According to rev-vdW-DF2, trigonal titanium dibromide (TiBr2) (P-3m1) has a Ti spin magnetic moment m_s of 1.26 μ_B.

At the optB88-vdW level, CsCl-type CoTi shows a Ti spin magnetic moment m_s of 0.03 μ_B and a Co spin magnetic moment m_s of 0.82 μ_B.

According to r2SCAN+D3, TiOBr (Pmmn) has a Ti spin magnetic moment m_s of 0.65 μ_B.

According to BLYP, B19 PdTi has a Ti spin magnetic moment m_s of 0.00 μ_B.

At the PBE0 level, TiAu2 (I4/mmm) shows a Ti spin magnetic moment m_s of 0.81 μ_B.

According to r2SCAN+D3, Ti4O7 (P-1) has a Ti spin magnetic moment m_s of 0.36 μ_B.

According to DFT-HSE06, eta-carbide-type Ni2OTi4 has a Ti spin magnetic moment m_s of 0.52 μ_B and a Ni spin magnetic moment m_s of 0.57 μ_B.

At the SCAN level, GdFeO3-type O3TiY shows a Ti spin magnetic moment m_s of 0.65 μ_B. In the lab, it shows an ordered moment of 0.753 μB (for Ti, 2 K, neutron powder diffraction).

According to r2SCAN+rVV10, B19 TiPt (Pmma) has a Ti spin magnetic moment m_s of 0.32 μ_B.

According to vdW-DF3-opt2, half-Heusler NiSbTi has a Ti spin magnetic moment m_s of 0.00 μ_B.

At the DFT-r2SCAN level, beta-AuTi3 (Pm-3n) shows a Ti spin magnetic moment m_s of 0.28 μ_B.

According to r2SCAN+D4, orthorhombic titanium(III) oxychloride (TiOCl) (Pmmn) has a Ti spin magnetic moment m_s of 0.65 μ_B.

At the PBE0 level, hexagonal Ge3Ti5 (P63/mcm) shows a Ti spin magnetic moment m_s of 0.00 μ_B.

According to HSE06+D3, half-Heusler titanium cobalt antimonide has a Ti spin magnetic moment m_s of 0.00 μ_B and a Co spin magnetic moment m_s of 0.00 μ_B.

At the optB86b-vdW level, Ti2Ga (P63/mmc) shows a Ti spin magnetic moment m_s of 0.00 μ_B.

At the r2SCAN+D3 level, rhombohedral titanium trifluoride (R-3c) shows a Ti spin magnetic moment m_s of 0.72 μ_B.

According to vdW-DF-cx, hexagonal pentatitanium trisilicide has a Ti spin magnetic moment m_s of 0.00 μ_B.

According to MS2, CdI2-type titanium dichloride has a Ti spin magnetic moment m_s of 1.49 μ_B.

According to BLYP, spinel LiTi2O4 (Fd-3m) has a Ti spin magnetic moment m_s of 0.00 μ_B.

According to LAK, half-Heusler CoSnTi has a Ti spin magnetic moment m_s of 0.55 μ_B and a Co spin magnetic moment m_s of 1.68 μ_B.

According to BEEF-vdW, tetragonal Na2OSb2Ti2 (I4/mmm) has a Ti spin magnetic moment m_s of 0.43 μ_B.